Ga5H9 (space group I4mm), at 2 GPa | HSE06+D3 | calculated minimum direct band gap 3.022 eV | median photon energy of the optical transitions 5.963 eV
tetragonal Sr3Hf2S7 (space group I4/mmm, no. 139) | LAK | calculated minimum direct band gap 1.632 eV
tetragonal LaBi2O4Cl (space group P4/mmm, no. 123), -0.5% isotropic strain within the (001) plane | PBEsol | calculated minimum direct band gap 1.553 eV [observed: unstrained LaBi2O4Cl (P21/c): band gap = 2.79 eV (powder, optical absorption edge)]
tetragonal Sc4SiGeO10 (space group I-4m2, no. 119), +1.5% shear deformation between [110] and [001] | RS-DDH | calculated minimum direct band gap 5.441 eV
α-Bi2O3 (space group P21/c), +2% uniaxial strain along [100], other dimensions held | evGW0@r2SCAN | calculated minimum direct band gap 3.634 eV [observed: unstrained Bi2O3 (β, tetragonal, P-421c): band gap = 2.58 eV]
monoclinic HfPt2Se5Te (space group Cm, no. 8) | r2SCANh | calculated minimum direct band gap 1.184 eV
monoclinic CsKI2O6 (space group Pm, no. 6), +0.75% isotropic strain within the (001) plane | PBEsol | calculated minimum direct band gap 2.459 eV
tetragonal La2TiN2Se2 (space group I4/mmm, no. 139), constrained to the La2ZrN2Se2 lattice | HSE12 | calculated minimum direct band gap 1.213 eV
tetragonal Cs2InH5 (space group P4/mmm, no. 123), uniaxial strain ∥ [110]: -1% | HSE06 | calculated minimum direct band gap 2.901 eV | hole effective mass (harmonic mean over directions) 0.784 m_e | strain energy 0.136 meV per atom | axial stress under uniaxial loading (tensile positive) -0.146 GPa
PbI2, 2D slab, under an in-plane biaxial strain of -0.5% | HSE06@PBE | calculated minimum direct band gap 3.572 eV
orthorhombic LaMn2SiN (space group Cmcm, no. 63), uniaxial strain ∥ [100]: +0.75% | HSE06 (remark: doubtful: the k-points may have missed a band edge, or a crossing of bands) | calculated minimum direct band gap 0.201 eV
triclinic C7H3ClN2O2 (space group P-1, no. 2), uniaxial strain ∥ [010]: +1.6% | HSE06+D3 | calculated minimum direct band gap 3.866 eV
tetragonal Ba4Zr3TiO12 (space group P4/mmm, no. 123), at 6 GPa | HSE03 | calculated minimum direct band gap 3.192 eV
monoclinic C2H8IN (space group C2/m, no. 12) | HSE06+D3(BJ) | calculated minimum direct band gap 5.696 eV | hole effective mass (harmonic mean over directions) 1.639 m_e
cubic AgBC4N4 (space group P-43m, no. 215) | PBEsol | calculated minimum direct band gap 4.260 eV
triclinic HfPtSe4 (space group P1, no. 1) | HSE06+D3(BJ) | calculated minimum direct band gap 1.142 eV
Mg6STeSe4 (space group C2/m) | HSE06 | calculated minimum direct band gap 2.404 eV
scheelite-type NaO4I, -1% isotropic strain within the (001) plane | PBEsol | calculated minimum direct band gap 1.836 eV
monoclinic ordered Sn0.75Ge0.25Te (space group P2/c, no. 13), uniaxial strain ∥ [001]: +1.5% | mBJ | calculated minimum direct band gap 0.312 eV
monoclinic CuNbO3 (space group P21/c, no. 14), +2% isotropic strain within the (001) plane | GW (G0W0@r2SCAN) | calculated minimum direct band gap 1.397 eV | median photon energy of the optical transitions 4.678 eV [observed: unstrained CuNbO3 (C2/m): smallest direct gap = 2.09 eV (powder, diffuse reflectance)]
monoclinic Li4Ba2SrCaP4 (space group C2/m, no. 12), uniaxial strain ∥ [100]: +0.75% | r²SCAN | calculated minimum direct band gap 1.347 eV
TiSHCl (space group R3m) | r2SCAN+D3(BJ) | calculated minimum direct band gap 1.609 eV
C2H3AuClN (space group P21/m), at 0.5 GPa | GW (G0W0@r2SCAN) | calculated minimum direct band gap 5.782 eV
orthorhombic Na2H11PO8 (space group Pmn21, no. 31), uniaxial strain ∥ [100]: +1.5% | HSE06+D3(BJ) | calculated minimum direct band gap 7.210 eV